Simulation summary

Q: What does HSEsol give for the (100) surface plane of tetragonal Li3Cl2I in I4/mmm (11.6 Å thick film)?
A: The electron affinity is 1.67 eV.

Task: estimate the HSE06@PBE result for a sheet of β-GaS (4 ML).
Answer: electron affinity 3.74 eV

Task: estimate the HSE06@PBE result for the (100) surface plane of orthorhombic ordered In0.2Ga0.8P in Imm2 (7.9 Å thick film).
Answer: electron affinity 3.81 eV

Task: estimate the r2SCAN+D3(BJ)-ATM result for the (010) surface plane of monoclinic Si4CGe3 in Cm (7.3 Å thick film).
Answer: electron affinity 4.90 eV

Task: estimate the LDA result for the (001) surface plane of clausthalite (PbSe) (6.2 Å thick film).
Answer: electron affinity 3.47 eV
In the lab, PbSe (Fm-3m) shows an electron affinity of 4.2 eV.

Q: What does rev-vdW-DF2 give for a sheet of orthorhombic GeS in Pnma (1L nanosheet)?
A: The electron affinity is 3.58 eV.
Measurements on GeS (Pnma) find an electron affinity of 4.11 eV (photoemission ionisation energy minus band gap).

Q: What does PBE0@PBE give for the (11-20) surface plane of rhombohedral ordered Ge0.25Si0.75 in R3m (H-terminated 3.9 Å slab)?
A: The electron affinity is 2.28 eV.

Task: estimate the PBEsol result for the (010) surface plane of monoclinic ordered NbAs0.5P0.5 in Pc (14.5 Å thick film).
Answer: electron affinity 3.97 eV

Task: estimate the LDA result for the (001) surface plane of pyrite-type OsS2 (5.7 Å thick film).
Answer: electron affinity 4.71 eV

Q: What does LDA give for a sheet of InSbTe3 (remark: doubtful)?
A: The electron affinity is 4.79 eV.

Task: estimate the PBEsol result for the (010) surface plane of monoclinic As2STe2 in Cm (5.9 Å thick film).
Answer: electron affinity 4.42 eV

Task: estimate the HSE06 result for a sheet of monoclinic SnGeSSe3 in Pm (1L nanosheet) (remark: doubtful).
Answer: electron affinity 5.33 eV